First-principles data

Formula & Space group & Case & lab value & Method & Remark & Result \\
\hline
SrCa₂Mg₂Ga₂ & R-3m, #166 & (11-20) facet, film thickness 9.7 Å & - & BEEF-vdW & doubtful: it includes the strain energy of another functional's geometry & surface formation energy 0.70 J/m^2 \\
TaNbVW & F-43m, #216 & (110) facet, film thickness 6.7 Å & - & r²SCAN & - & mean nearest-neighbour distance 2.718 Å; geometric slab thickness excluding atomic radii 4.482 Å; shortest interatomic contact 2.689 Å \\
Ga₅P₂As₂Sb & C2, #5 & (100) facet, film thickness 4.5 Å & - & PBEsol+D3(BJ) & doubtful & work function Φ 4.44 eV \\
Pb₇S₂Se₂Te₃ & P-1, #2 & (100) facet, film thickness 8.9 Å & - & HSE06 & - & mean nearest-neighbour distance 2.912 Å; geometric slab thickness excluding atomic radii 7.839 Å; shortest interatomic contact 2.751 Å \\
Ti₃Ta₂Nb₂N₇ & Cm, #8 & neutral point defect V_Ta (site 1 of 2), 42-site supercell & - & r2SCAN+D3(BJ)-ATM & - & DOS near EF (about ±0.4 eV) 0.420 states/eV per atom \\
ErPd2Sn & - & (110) film, about 9 Å thick, with Y for the outermost Er & - & PBEsol & doubtful & total magnetic moment per atom 0.33 Bohr magnetons per atom \\
selenium & P3₁21, #152 & point defect Be_Se, Be doping level: 3.7% & undoped Se (hexagonal selenium, P3121): band gap = 1.8 eV (quoted experimental value) & PBEsol+D3(BJ) & doubtful & computed widest band gap in the vicinity of the Fermi level 0.509 eV; computed gap between the highest occupied and lowest unoccupied levels 0.509 eV \\
Mg₃Zn₅Se₄Te₄ & Pm, #6 & point defect I_Te (site 3 of 4), sublattice concentration 1/8 & - & HSE06 & doubtful: it includes the strain energy of another functional's geometry & substitution energy 1.50 eV \\
NbPd₅Ag₂ & I4/mmm, #139 & point defect Pt_Pd (next to 4 Ag, 2 Nb and 6 Pd), sublattice concentration 1/20 & - & PBEsol & doubtful: it relaxed to a cell whose proportions differ from the given one's by over 8% & DOS near EF (about ±0.4 eV) 0.490 states/eV per atom \\
PdTl2 & I4/mcm & (101) surface, 10.9 Å film & - & HSEsol+SOC & doubtful: it includes the strain energy of another functional's geometry & surface formation energy 0.65 J/m^2 \\
MgZn2S2Se & Cm & neutral Mg vacancy, 36-atom cell & - & r²SCAN & doubtful: the moment doesn't fit the electron count, so bands are partly filled on this k-mesh & total magnetic moment per cell 1.888 μ_B; largest atomic spin magnetic moment 0.328 μ_B \\
Sc₃Ru₂Ir & - & film with its surfaces parallel to the (10-10) planes, ≈8-Å-thick layer, film plane {211} in the underlying cubic frame, outermost Ir exchanged for Co & - & r²SCAN & - & total magnetic moment per atom 0.12 Bohr magnetons per atom \\
Fe₈Co₂Pd₄CuNi & I4/mmm, #139 & - & - & EAM (force field) & - & volume 12.5 Å^3/atom \\
BaCaCdAs₂ & Cmc2₁, #36 & - & - & PBEsol & - & bulk elastic modulus 46 GPa \\
AgCu₂SbTe₄ & I-42m, #121 & point defect Bi_Te, sublattice concentration 1/20 & - & optB88-vdW & doubtful: it includes the strain energy of another functional's geometry & substitution energy 0.69 eV \\
MgZn₃SeTe₃ & Pmm2, #25 & neutral point defect Zn_Mg, 32-site supercell & - & PBEsol0 & - & computed widest band gap in the vicinity of the Fermi level 2.629 eV; computed gap between the highest occupied and lowest unoccupied levels 2.629 eV \\